DFT results

[DFT-r2SCAN] As2CuNa2Ni (P-6m2): density of electronic states g(E) within roughly 0.4 eV on either side of the Fermi level = 0.583 states/eV per atom, isotropic shear modulus μ (Hill approximation) = 23.29 GPa, VRH Young's modulus = 60.43 GPa, elastic stiffness c11 = 138.5 GPa, elastic stiffness c12 = 83.01 GPa, elastic stiffness c13 = 16.93 GPa
[DFT-PBEsol] Co10CuPd (P-6m2), (1+1) SL: density of electronic states g(E) within roughly 0.4 eV on either side of the Fermi level = 0.973 states/eV per atom, spin polarization P close to the Fermi level = -48.54 %, maximum site-projected spin moment = 1.682 μB
[DFT-r2SCAN] BiCd4Cs4P2Sb (P4mm), (2+2) SL: E_f = -0.43 eV/atom
[DFT (LDA)] Ir5Ti (Cmmm) (remark: doubtful: it includes the strain energy of another functional's geometry): E_f = -0.46 eV/atom
[DFT-r2SCAN] AuPd2Sn (Fm-3m): atomic volume = 16.9 Å^3/atom
[DFT (LDA)] GeO4Sn (Cmmm): calculated band gap Eg = 0.73 eV
[MS-B86bl] IrCo4 (I4/m): total magnetic moment per atom = 1.58 Bohr magnetons per atom
[optPBE-vdW] BaHOBr (P63mc): calculated band gap Eg = 4.48 eV
[AM05] PbSnW6 (Pm-3), (1+1) SL: reflectance at 589 nm = 57.04 %, index of refraction n for 589 nm light = 4.494, extinction coefficient at 589 nm = 3.414, index of refraction n for 193 nm light = 1.757, extinction coefficient at 193 nm = 2.551
[SevenNet-l3i5+D3(BJ) (machine-learned potential)] In2AlGaSe6 (R3m), 1 + 1 superlattice: elastic stiffness c44 = 8.32 GPa, νH = 0.314
[DFT-r2SCAN] LiNbFeSn (F-43m): electron effective mass m* = 0.43 m_e
[PBEsol+DMFT] Co2Cu3Pt (Amm2): long-time d-shell moment in the paramagnet (maximum over sites) = 1.257 μB, largest instantaneous d-shell moment m_inst = 1.721 μB, mass enhancement factor = 2.880
[OFR2] Nb5Pd2V5 (Pmmm), (1+1) SL: density of electronic states g(E) within roughly 0.4 eV on either side of the Fermi level = 1.161 states/eV per atom
[evGW0@r²SCAN] Pb2SSe (P4/nmm), (2+2) SL: calculated band gap Eg = 0.57 eV [lab value: PbS0.5Se0.5 (alloy, Fm-3m): band gap 0.33 eV (300 K)]
[DFT-r2SCAN] ScBi (P63/mmc): E_f = -0.87 eV/atom
[DFT-r2SCAN] Ce2Se2BrCl (P-4m2), 1 + 1 superlattice: density of electronic states g(E) within roughly 0.4 eV on either side of the Fermi level = 0.974 states/eV per atom, spin polarization P close to the Fermi level = 99.87 %, maximum site-projected spin moment = 0.989 μB
[DFT-PBEsol] AgAl2LaPdPt (P2/m), (1+1) SL: E_f = -0.78 eV/atom
[DFT-HSE06] AsSbSiZn (I2_12_12_1), (1+1) SL: E_f = -0.13 eV/atom
[optB88-vdW] CrMnS4 (P-6m2), (1+1) SL: total magnetic moment per atom = 0.17 Bohr magnetons per atom
[MACE-MPA-0 (machine-learned potential)] CoCrTi2 (P4/mmm): atomic volume = 13.4 Å^3/atom
[v2-sregTM] NbVSe4 (R3m), 1 + 1 superlattice: density of electronic states g(E) within roughly 0.4 eV on either side of the Fermi level = 0.502 states/eV per atom, spin polarization P close to the Fermi level = -15.97 %, maximum site-projected spin moment = 0.919 μB
[DFT-PBEsol] In2Mg4Pt3Rh3 (P4/mmm), (1+1) SL: elastic stiffness c44 = 93.42 GPa, νH = 0.312, vL (polycrystal) = 4.536 km s⁻¹, polycrystalline shear wave velocity = 2.369 km s⁻¹, Debye temperature ΘD from the average sound velocity = 316.1 K
[DFT-PBEsol] Zn4TeSSe2 (I-4), 1 + 1 superlattice: electron effective mass m* = 0.11 m_e
[HISS] perovskite BaO3Sn: calculated band gap Eg = 3.96 eV [lab value: band gap 3.1 eV (perovskite)]
[DFT-PBEsol] LaTaO4 (Cmc21): E_f = -3.31 eV/atom
[OFR2] Al2Cu3Hf2Ni (P3m1): density of electronic states g(E) within roughly 0.4 eV on either side of the Fermi level = 0.423 states/eV per atom
[DFT-r2SCAN] As2ScSm (R-3m): calculated band gap Eg = 0.00 eV
[DFT-PBEsol] Ti4AlGaO2 (P-6m2), 1 + 1 superlattice: atomic volume = 12.6 Å^3/atom
[DFT-r2SCAN] Se2Y (Immm): index of refraction n for 193 nm light = 2.084, extinction coefficient at 193 nm = 2.098
[DFT-PBEsol] SiTiZr (P4/nmm), (1+1) SL: density of electronic states g(E) within roughly 0.4 eV on either side of the Fermi level = 0.800 states/eV per atom, isotropic shear modulus μ (Hill approximation) = 49.08 GPa, VRH Young's modulus = 130.1 GPa, elastic stiffness c11 = 150.0 GPa, elastic stiffness c12 = 124.9 GPa, elastic stiffness c13 = 71.91 GPa
[WC] AuCuGa2Ta8 (P422), (1+1) SL: calculated band gap Eg = 0.00 eV
[r²SCAN+D4] Bi2Po2S, isolated sheet, parallel bilayer, Po-on-S stacking: interlayer binding energy Eb of the two sheets = 0.282 J/m²